An atomically thin sheet of O$_{3}$SnZn was studied in BEEF-vdW, where its enthalpy of formation equals -1.4 eV/atom.
ZrRhPdAg [Pmmm] was studied in PBEsol, where its enthalpy of formation equals -0.6 eV/atom.
monoclinic ordered ZnGa$_{0.5}$Al$_{0.5}$ [C2/m] was studied in MACE-MPA-0 (machine-learned potential) (remark: doubtful: it relaxed to a cell whose proportions differ from the given one's by over 8%), where its enthalpy of formation equals 0.0 eV/atom.
cubic FeRhTi$_{2}$ [Fm$\bar{3}$m] was studied in r²SCAN (remark: doubtful: it includes the strain energy of another functional's geometry), where its enthalpy of formation equals -0.5 eV/atom.
Within LDA, an atomically thin sheet of Br$_{2}$Cd is found to have an enthalpy of formation of -1.1 eV/atom.
Within r²SCAN, YScAu2Cd2 [P4/mmm] (3 + 3 superlattice) is found to have an enthalpy of formation of -0.6 eV/atom.
orthorhombic BaCuSi$_{2}$ [Cmcm] was studied in PBEsol, where its enthalpy of formation equals -0.3 eV/atom.
monoclinic GeLi$_{2}$Se$_{3}$ [Cc] was studied in TM (remark: doubtful: it includes the strain energy of another functional's geometry), where its enthalpy of formation equals -0.8 eV/atom.
Within MACE-MPA-0 (machine-learned potential), monoclinic BCY$_{10}$ [P2$_{1}$/m] (superlattice, 2/2 stacking) is found to have an enthalpy of formation of -0.1 eV/atom.
ZrNbMo2SiGe [Pm] (1 + 1 superlattice) was studied in LDA (remark: doubtful: it includes the strain energy of another functional's geometry), where its enthalpy of formation equals -0.6 eV/atom.
Within PBEsol, tetragonal CoNiZr$_{4}$ [I422] is found to have an enthalpy of formation of -0.3 eV/atom.
Within HSE06, orthorhombic CrMnReTa$_{4}$W [Pmm2] (superlattice, 3/3 stacking) is found to have an enthalpy of formation of 0.1 eV/atom.
Within PBEsol, hexagonal BaSi$_{2}$ [P6/mmm] is found to have an enthalpy of formation of -0.4 eV/atom. When BaSi2 (Pnma) is measured, the formation enthalpy is -140 kJ/mol (powder, Knudsen effusion vapour pressures).
MoNi3Cu2Pd2 [Pm] (2 + 2 superlattice) was studied in PET-OMat-S (machine-learned potential), where its enthalpy of formation equals 0.1 eV/atom.
Within rSCAN, PdCu4Au2 [P-4m2] (remark: doubtful: it includes the strain energy of another functional's geometry) is found to have an enthalpy of formation of 0.0 eV/atom.
Within MS-PBEl, CsRbAg2Cd2Se4 [P-4m2] (1 + 1 superlattice) (remark: doubtful: it includes the strain energy of another functional's geometry) is found to have an enthalpy of formation of -0.7 eV/atom.